Calculated properties

PBEsol+SOC run on (001) Gd2 S3 surface (Pnma, #62), 7.5 Å thick finished: net magnetic moment μ = 2.78 μB per atom
DFT-r2SCAN run on Cr2 O8 Sr3 (C2, #5) finished: net magnetic moment μ = 0.15 μB per atom; vs measured: Cr2 O8 Sr3 (monoclinic, orbitally ordered, C2/c): saturation moment per atom = 0.1515 μB (single crystal, in a saturating field, 1.5 K, pulsed high-field magnetisation)
DD-RSH-CAM run on Cr1 Cs2 F6 Rb1 (Fm-3m, #225) finished: net magnetic moment μ = 0.30 μB per atom
DFT-r2SCAN run on Al2 B6 Ga1 Mn6 (C2/m, #12) (remark: doubtful: the cells may be in different spin or electronic states, so their differences needn't come from the stated change) finished: net magnetic moment μ = 0.19 μB per atom
r²SCAN+rVV10 run on (111) B1 Co6 Sn2 surface (Fm-3m, #225), 4.3 Å thick finished: net magnetic moment μ = 1.07 μB per atom
DFT-r2SCAN run on (110) CsCl-type NpAs surface (Pm-3m, #221), 14.6 Å thick finished: net magnetic moment μ = 1.98 μB per atom
HISS run on (110) alpha-MnO2 surface, 13.7 Å thick (remark: not the ground state) finished: net magnetic moment μ = 1.00 μB per atom
DFT-HSE06 run on Cu1 Ga2 In2 O8 Zn1 (Pm, #6) finished: net magnetic moment μ = 0.07 μB per atom